Compound & Symmetry & Case & Theory & Remark & Result & lab value \\
\hline
CoCu$_2$AuIn$_2$ & P$\bar{4}$m2 & - & DFT (PBEsol) & - & density of states within about 0.2 eV of the Fermi level 0.482 states/eV per atom & - \\
La$_4$N$_2$O$_3$ & C2/m & +1.6% biaxial strain in the (001) plane & HSE06 hybrid DFT & - & longest distance from N to its first shell of neighbours 2.369 Å; strain normal to the (001) plane -1.547 % & - \\
SO$_3$ & P6$_3$22 & - & r2SCAN meta-GGA & - & reflectance at 589 nm 20.86 %; refractive index at 589 nm 2.661; extinction coefficient at 589 nm 0.213; refractive index at 193 nm 2.453; extinction coefficient at 193 nm 0.453 & - \\
VCu$_3$ & P6$_3$/mmc & - & HSE06 hybrid DFT & not the ground state & elastic constant C13 65.27 GPa; elastic constant C33 200.3 GPa; elastic constant C44 41.62 GPa; largest spin moment on one atom 2.465 μB; Poisson's ratio (Hill average) 0.335; longitudinal speed of sound in a polycrystal 4.740 km/s & - \\
CeY$_3$Rh$_4$P$_4$ & C2 & -1% biaxial strain in the (001) plane & r2SCAN meta-GGA & - & lattice constant a 5.537 Å; lattice constant b 14.16 Å; lattice constant c 5.658 Å; density 7.056 g/cm³; mean distance to the nearest neighbour 2.538 Å; shortest distance from Rh to its first shell of neighbours 2.306 Å & - \\
Nb$_5$Mn$_4$Co & P4/mmm & - & PET-OMat-S (machine-learned potential) & without LO-TO splitting & top optical phonon 278 cm-1 & - \\
Rb$_3$TaTe$_4$ & I$\bar{4}$3m & +3.6% biaxial strain in the (001) plane & DFT (PBEsol) & - & hole mass (harmonic mean over directions) 0.822 m_e; energy relative to the unstrained cell 8.822 meV/atom; mean in-plane stress, positive in tension 0.901 GPa & - \\
Fe3Co4Pt3 & P3m1 & - & DFT (PBEsol) & - & density of states within about 0.2 eV of the Fermi level 1.004 states/eV per atom; spin polarisation near the Fermi level -62.56 %; largest spin moment on one atom 2.746 μB & - \\
Al$_2$S$_3$ & C2/c & - & DFT-LDA & - & calculated band gap 0.63 eV & Al2S3 (α, P61): band gap = 4.1 eV (300 K) \\
La$_2$RhIn$_8$ & P4/mmm & +2.25% shear strain between [001] and [110] & r2SCAN meta-GGA & - & mean distance to the nearest neighbour 3.066 Å; shortest distance from Rh to its first shell of neighbours 2.763 Å; longest distance from Rh to its first shell of neighbours 2.796 Å & - \\
Sc$_2$Cu$_2$Ga & P4/mbm & - & DFT (PBEsol) & doubtful & density of states within about 0.2 eV of the Fermi level 0.721 states/eV per atom & - \\
SnGe$_{11}$ & C222 & - & GFN1-xTB (tight binding) & - & lowest optical phonon at the zone centre (negative if imaginary) 50.68 cm⁻¹ & - \\
TiMoCo$_6$ & I4/mmm & - & GAM & - & density of states within about 0.4 eV of the Fermi level 1.238 states/eV per atom & - \\
CaPd$_4$O$_8$ & R$\bar{3}$m & +3% biaxial strain in the (0001) plane & DFT (PBEsol) & - & calculated band gap 0.00 eV & - \\
GeBi$_2$Te$_4$ & R$\bar{3}$m & - & r²SCAN+rVV10 & - & volume 32.5 Å³/atom & volume = 29.61 Å³/atom (diffraction) \\
Ti3Cu4SiGe & P-6 & - & r2SCAN meta-GGA & - & volume 13.8 Å³/atom & - \\